Simulation summary

crystal  space group  system  theory  remark  result  observed
ordered PbSnTe0.5S0.5Se  P4/mmm  (100) in-plane biaxial strain of +0.75%  r²SCAN+rVV10  -  average volume per atom 28.9 Å³ per atom  -
GePdRu5Si5  Pmm2  using the PdNi5GeSi5 cell parameters  GGA-PBE  -  density of states N(E) averaged over approximately EF ± 0.4 eV 0.666 states/eV per atom  -
GePdPtSi  Pm  -  GGA-PBEsol  -  avg. NN distance at the Pt site (10 neighbors) 2.697 Å  -
Ag2In  P63/mmc  under 6 GPa pressure  GGA-PBE  -  average volume per atom 18.4 Å³ per atom  -
CdPbSSe  P3m1  -  r²SCAN  -  heat of formation -0.59 eV/atom  -
wurtzite CdSe  P63mc  -  PBE+D4  -  softest optical mode frequency at q = 0 (negative if unstable) 25.64 1/cm  -
Cd7SSe3Te3  Cm  -  PET-OMat-S (machine-learned potential)  -  average volume per atom 25.8 Å³ per atom  -
AuCu2Sn  Fm-3m  -  GGA-PBEsol  -  heat of formation -0.01 eV/atom  -
ordered Sn0.25Ge0.75S  Pm  -0.5% uniaxial deformation along [100]  GGA-PBEsol  -  unit cell dimension a 3.883 Å; cell parameter along the b axis 7.718 Å; lattice parameter c 5.509 Å; ρ_calc 4.676 g/cm^3; mean nearest-neighbour distance 2.556 Å; shortest Ge nearest-neighbour distance 2.498 Å  -
Fe3MnO7Sn  P63  -  PBE+U  -  average volume per atom 12.1 Å³ per atom  -
ordered Sn0.5Ge0.5O  Aem2  -  GLLB-SC  -  electron effective mass 0.43 m₀  -
fcc Ag  -  +3.6% uniaxial deformation along [110]  GGA-PBE  -  ρ_calc 9.940 g/cm^3; mean nearest-neighbour distance 2.921 Å; shortest Ag nearest-neighbour distance 2.921 Å; longest Ag–neighbour distance in the first coordination sphere 3.039 Å; average transverse strain -1.253 %  unstrained Ag (Fm-3m): density = 10.5 g/cm³ (pure)
Co5Mo3  R32  -  PET-OMat-S (machine-learned potential)  -  bulk modulus 216 GPa  -
Cd2SeTe  P-3m1  -  r²SCAN  -  heat of formation -0.50 eV/atom  -
BGaInSb3  Cm  -  MACE-MPA-0 (machine-learned potential)  -  arithmetic mean of the Voigt and Reuss shear moduli 20.67 GPa; polycrystalline Young's modulus (Hill) 55.01 GPa  -
Lu2S4Zn  Fd-3m  -  LAK  -  electron effective mass 0.28 m₀  -
BiNaP2Se6  P21  (001) in-plane biaxial strain of -1%  GGA-PBE  -  hole effective mass (harmonic mean over directions) 1.379 m₀; total energy per atom referenced to zero strain 0.653 meV atom⁻¹; average in-plane normal stress (+ tensile, − compressive) -0.356 GPa  -
Al3As2P  Cmc21  -1.5% uniaxial deformation along [010]  PET-OMat-S (machine-learned potential)  -  total energy per atom referenced to zero strain 1.825 meV atom⁻¹; applied uniaxial stress (σ > 0 for tension) -1.708 GPa  -
ordered NiSi0.25Ge0.75  Pm  +2% uniaxial deformation along [010]  DFT-LDA  -  density of states N(E) averaged over approximately EF ± 0.2 eV 0.290 states/eV per atom  -
HfMgO3  R-3  -  r²SCAN  doubtful: it includes the strain energy of another functional's geometry  heat of formation -3.51 eV/atom  -
Te  C2/m  under 4 GPa pressure  WC  doubtful: it includes the strain energy of another functional's geometry  H − H(Pm-3m) 8.05 meV atom⁻¹  -
NbMo5IrPt  Pmm2  -  GGA-PBE  -  density of states N(E) averaged over approximately EF ± 0.2 eV 1.223 states/eV per atom  -
Ge2Si  I-4m2  -  MACE-MPA-0 (machine-learned potential)  -  softest optical mode frequency at q = 0 (negative if unstable) 91.21 1/cm  -
Cd2S2SeZn  P3m1  -  Stillinger-Weber (force field)  -  average volume per atom 24.0 Å³ per atom  -
O3SrTi  R3m  -  GGA-PBE  -  bulk modulus 130 GPa  O3SrTi (Pm-3m): bulk modulus = 174 GPa
fcc Ni  -  (001) in-plane biaxial strain of -0.75%  WC  -  density of states N(E) averaged over approximately EF ± 0.2 eV 1.686 states/eV per atom; Fermi-surface average of vF 2.822 10⁵ m/s; DOS spin polarization near EF -79.29 %; maximum local spin moment 0.684 μ_B  unstrained Ni (Fm-3m): ordered moment = 0.6 μB (for Ni, reduced to saturation at 0 K)
O3Ti2  R-3c  using the In2O3 cell parameters  GGA-PBEsol  doubtful  density of states N(E) averaged over approximately EF ± 0.2 eV 0.172 states/eV per atom  -
CuNiTi2  P21/m  -  PET-OMat-S (machine-learned potential)  without LO-TO splitting  maximum zone-center phonon frequency (no LO-TO splitting) 306 1/cm  -
HfZrO4  Pmmn  -  GGA-PBEsol  -  unit cell dimension a 3.569 Å; cell parameter along the b axis 3.569 Å; lattice parameter c 10.31 Å; ρ_calc 8.440 g/cm^3; mean nearest-neighbour distance 2.067 Å; shortest Zr nearest-neighbour distance 2.072 Å  -
ZrP2  Pnma  +3% uniaxial strain along [010]  MACE-MPA-0 (machine-learned potential)  -  total energy per atom referenced to zero strain 9.033 meV atom⁻¹; applied uniaxial stress (σ > 0 for tension) 5.875 GPa  -
Ni4S5Sb3  R3  using the Ni4As3S5 cell parameters  DFT-LDA  -  density of states N(E) averaged over approximately EF ± 0.4 eV 0.499 states/eV per atom  -
O3RuSr  I4/mcm  +3.6% strain along [100], no Poisson relaxation  WC  -  magnetization M 0.32 Bohr magnetons per atom  unstrained O3RuSr (orthorhombic): saturation moment per atom = 0.28 μB (low temperature)